Compound  Symmetry  Method  Result  experimental value
HfGaGe  Imma  DFT (r2SCAN)  density ρ 10.09 g/cc; mean nearest-neighbour distance 2.658 Å; unit-cell edge length a 4.918 Å; unit cell dimension b 6.010 Å; lattice constant c 7.147 Å; avg. NN distance at the Ge site (6 neighbors) 2.757 Å  -
Sc6Ga2C  Fm-3m  DFT (r2SCAN)  density ρ 3.995 g/cc; mean nearest-neighbour distance 2.405 Å; unit-cell edge length a 8.880 Å; avg. NN distance at the C site (6 neighbors) 2.195 Å  -
KZn4P2As  P4/mmm, no. 123  hybrid DFT (HSE06)  density ρ 4.275 g/cc; mean nearest-neighbour distance 2.591 Å; unit-cell edge length a 4.092 Å; lattice constant c 10.15 Å; avg. NN distance at the K site (20 neighbors) 3.841 Å  -
In3Al2As2NP2  Cm  DFT (r2SCAN)  density ρ 4.740 g/cc; mean nearest-neighbour distance 2.279 Å; unit-cell edge length a 20.59 Å; unit cell dimension b 3.989 Å; lattice constant c 5.521 Å; lattice angle β of the conventional cell 105.3 °  -
LuGe2TaO8  I-4  DFT (r2SCAN)  density ρ 8.383 g/cc; mean nearest-neighbour distance 1.831 Å; unit-cell edge length a 4.846 Å; lattice constant c 10.61 Å; avg. NN distance at the Lu site (8 neighbors) 2.275 Å  -
Ta3Mn3Ir3AlTl2  Imm2  DFT (r2SCAN)  density ρ 15.61 g/cc; mean nearest-neighbour distance 2.634 Å; unit-cell edge length a 4.405 Å; unit cell dimension b 13.24 Å; lattice constant c 6.275 Å; avg. distance from Al to its 8 NNs 2.619 Å  -
MoNbNi  Ima2  DFT (r2SCAN)  density ρ 9.304 g/cc; mean nearest-neighbour distance 2.515 Å; unit-cell edge length a 4.777 Å; unit cell dimension b 6.085 Å; lattice constant c 6.079 Å; avg. NN distance at the Mo site (15 neighbors) 2.933 Å  -
Hf2PtAu  Cmmm, no. 65  DFT (r2SCAN)  density ρ 16.57 g/cc; mean nearest-neighbour distance 2.900 Å; unit-cell edge length a 6.663 Å; unit cell dimension b 6.674 Å; lattice constant c 3.377 Å; avg. NN distance at the Hf site (12 neighbors) 3.045 Å  -
CaB2C2  Pnnm, no. 58  hybrid DFT (HSE06)  density ρ 2.601 g/cc; mean nearest-neighbour distance 1.778 Å; unit-cell edge length a 4.618 Å; unit cell dimension b 8.415 Å; lattice constant c 2.817 Å; avg. NN distance at the Ca site (12 neighbors) 2.647 Å  -
YTlS2  R-3m, no. 166  DFT (r2SCAN)  density ρ 5.656 g/cc; mean nearest-neighbour distance 2.878 Å; unit-cell edge length a 4.019 Å; lattice constant c 22.50 Å; avg. NN distance at the S site (3 neighbors) 2.756 Å  a = 4.04, c = 22.47 Å (alpha-NaFeO2 type)
CaAl2GaSi  I4mm, no. 107  DFT (PBEsol)  density ρ 3.345 g/cc; mean nearest-neighbour distance 2.649 Å; unit-cell edge length a 4.199 Å; lattice constant c 10.80 Å; avg. NN distance at the Ca site (16 neighbors) 3.317 Å  -
CsRbNa2BrCl3  Cm  hybrid DFT (HSE06)  density ρ 2.838 g/cc; mean nearest-neighbour distance 2.949 Å; unit-cell edge length a 15.54 Å; unit cell dimension b 4.556 Å; lattice constant c 7.836 Å; lattice angle β of the conventional cell 108.1 °  -
ScCuSSe  P3m1, no. 156  DFT (r2SCAN)  density ρ 4.612 g/cc; mean nearest-neighbour distance 2.365 Å; unit-cell edge length a 3.856 Å; lattice constant c 6.138 Å; avg. NN distance at the Sc site (6 neighbors) 2.673 Å  -
RbAuSe  Cmcm, no. 63  DFT (r2SCAN)  density ρ 6.065 g/cc; mean nearest-neighbour distance 2.781 Å; unit-cell edge length a 6.842 Å; unit cell dimension b 8.389 Å; lattice constant c 6.896 Å; avg. NN distance at the Rb site (13 neighbors) 3.784 Å  a = 6.782, b = 8.332, c = 6.744 Å (diffraction, on the paper's own axes)
CaMnF6  R-3m, no. 166  hybrid DFT (HSE06)  density ρ 3.686 g/cc; mean nearest-neighbour distance 1.899 Å; unit-cell edge length a 7.024 Å; lattice constant c 6.612 Å; avg. NN distance at the Ca site (12 neighbors) 2.631 Å  CaMnF6 (LiSbF6 type, R-3): density 3.07 g/cm³ (powder, X-ray density)
Sr2ZnCd3Pb2Si2  C2, no. 5  DFT (r2SCAN)  density ρ 6.826 g/cc; mean nearest-neighbour distance 2.820 Å; unit-cell edge length a 6.414 Å; unit cell dimension b 12.43 Å; lattice constant c 6.398 Å; lattice angle β of the conventional cell 90.25 °  -
SnGeTe4  P-42c, no. 112  DFT (PBEsol)  density ρ 5.687 g/cc; mean nearest-neighbour distance 2.640 Å; unit-cell edge length a 6.018 Å; lattice constant c 11.32 Å; avg. NN distance at the Te site (2 neighbors) 2.698 Å  -
PdNiGe2  Pmc21, no. 26  DFT (r2SCAN)  density ρ 8.760 g/cc; mean nearest-neighbour distance 2.396 Å; unit-cell edge length a 3.505 Å; unit cell dimension b 6.069 Å; lattice constant c 5.532 Å; avg. NN distance at the Pd site (10 neighbors) 2.701 Å  -
rock-salt ZnTe  Fm-3m  DFT (r2SCAN)  density ρ 6.819 g/cc; mean nearest-neighbour distance 2.864 Å; unit-cell edge length a 5.728 Å; avg. NN distance at the Te site (6 neighbors) 2.864 Å  ZnTe (zincblende, F-43m): density 5.72 g/cm³ (300 K)
PbHgSnS3  P3m1  DFT (PBEsol)  density ρ 7.468 g/cc; mean nearest-neighbour distance 2.821 Å; unit-cell edge length a 4.058 Å; lattice constant c 9.707 Å; avg. NN distance at the Hg site (6 neighbors) 2.777 Å  -
TiNb3S8  R3m, no. 160  r2SCAN+D3(BJ)  density ρ 4.135 g/cc; mean nearest-neighbour distance 2.461 Å; unit-cell edge length a 6.683 Å; lattice constant c 18.16 Å; avg. NN distance at the Ti site (6 neighbors) 2.452 Å  -
Ti3Os  Immm  DFT (r2SCAN)  density ρ 8.793 g/cc; mean nearest-neighbour distance 2.629 Å; unit-cell edge length a 3.110 Å; unit cell dimension b 4.469 Å; lattice constant c 9.071 Å; avg. NN distance at the Os site (8 neighbors) 2.660 Å  -
LaRhSi  P4/nmm, no. 129  DFT (r2SCAN)  density ρ 6.794 g/cc; mean nearest-neighbour distance 2.653 Å; unit-cell edge length a 4.079 Å; lattice constant c 7.928 Å; avg. NN distance at the Rh site (4 neighbors) 2.427 Å  -
SrMgCdInSn  C2, no. 5  DFT (PBEsol)  density ρ 5.661 g/cc; mean nearest-neighbour distance 2.977 Å; avg. distance from Mg to its 4 NNs 2.890 Å; avg. distance from Cd to its 4 NNs 2.890 Å  -